Computed values

formula; space group; experiment; theory; bulk modulus [GPa]
Be7Cu3B2; R3m; -; DFT (PBE); 155
NaCl-type americium monotelluride; -; -; r²SCAN+rVV10; 43
NiCN2; R-3m; -; r²SCAN+rVV10; 141
Bi2AuCuK4; C2/m; -; r²SCAN+rVV10; 19
NbPa3S4; R-3m; -; r2SCAN meta-GGA; 113
Heusler GaZrNi2; -; -; r2SCAN meta-GGA; 167
tantalum monoboride; I4_1/amd; TaB (Cmcm): bulk modulus = 302 GPa (compression measurement); DFT (PBE); 288
SrEu2BN3; P4/mmm; -; r2SCAN meta-GGA; 77